Computed values

Crystal  Space group  Case  Method  Remark  Result  measured
tetragonal BaMnPF  P4/nmm, #129  -  PBEsol  -  unit cell dimension a 3.947 Å; lattice parameter c 9.344 Å  a = 4.179, c = 9.504 Å (293 K, diffraction)
tetragonal Hf4RhCu  P4/mmm, #123  gold substituting for copper, site fraction 1/4  LDA  doubtful: it includes the strain energy of another functional's geometry  substitutional energy -0.89 eV  -
rhombohedral CaCuF6  R-3, #148  neutral copper vacancy, cell size N_atoms = 32  HISS  -  net μ_spin per cell 1 Bohr magnetons; largest local spin magnetic moment μ_spin 0.661 Bohr magnetons  -
tetragonal In4GeS3  I4/mmm, #139  neutral indium vacancy (next to 1 Ge and 5 S), supercell size: 32 atoms, reference: pure elements  HSE06  doubtful: it includes the strain energy of another functional's geometry  formation energy 0.07 eV  -
hexagonal SnSiCo6Ge4  P6/mmm, #191  -  r²SCAN+rVV10  doubtful: it includes the strain energy of another functional's geometry  SnCo3Ge2–SiCo3Ge2 mixing energy (P6/mmm endmembers as reference) 21.95 meV atom⁻¹  -
tetragonal Sr2Pd5P2  P4/mmm, #123  barium substituting for strontium (16-fold site), site fraction 1/8  PBEsol  -  substitutional energy 0.63 eV  -
orthorhombic C2N2H5Cl  Cmc21, #36  sheet, 3 monolayers  r²SCAN+D3(BJ)  doubtful  E_vac − E_CBM 3.72 eV  -
2H-CuAlO2  -  scandium substituting for aluminum, site fraction 1/8  r²SCAN  -  unit cell dimension a 2.895 Å; lattice parameter c 11.30 Å; average distance from the dopant site to its 6 nearest neighbors 2.045 Å; volume change per atom 3.584 %  -
hexagonal Sc2Fe3Cu(10-10) slab  P63/mmc, #194  8.3 Å thick  PBEsol  -  electron work function 3.46 eV  -
monoclinic Hf2Zr2Nb3N7(001) slab  C2/m, #12  14.0 Å thick  PBEsol  -  density of electronic states g(E) within roughly 0.2 eV on either side of the Fermi level 0.401 states/eV per atom  -
rhombohedral Y2SnC  R-3m, #166  neutral tin vacancy, supercell size: 28 atoms, reference: pure elements  LDA  doubtful: it includes the strain energy of another functional's geometry  formation energy 1.92 eV  -
tetragonal Ni4Zn(110) slab  I4/m, #87  11.7 Å thick  LDA  -  electron work function 4.86 eV  -
rhombohedral CaCu3(11-20) slab  R-3m, #166  8.2 Å thick  r²SCAN  -  average nearest-neighbor distance 2.501 Å; separation of the film's two opposite outermost atomic planes 6.096 Å; shortest interatomic distance 2.378 Å  -
In6P2As3Sb  P1  Si substituting for P (site 1 of 2), 1 in 4  BEEF-vdW  doubtful: it includes the strain energy of another functional's geometry  substitutional energy 1.33 eV  -
orthorhombic GdRu2B2(010) slab  Fddd, #70  4.4 Å thick  optPBE-vdW  -  magnetic moment per atom 1.41 μB per atom  -
tetragonal Sc3Cu2Al  P4/mmm, #123  neutral antisite aluminum on the scandium sublattice (8-fold site), supercell size: 24 atoms, reference: pure elements  PET-MAD-S 1.6 (machine-learned potential)  -  formation energy 0.15 eV  -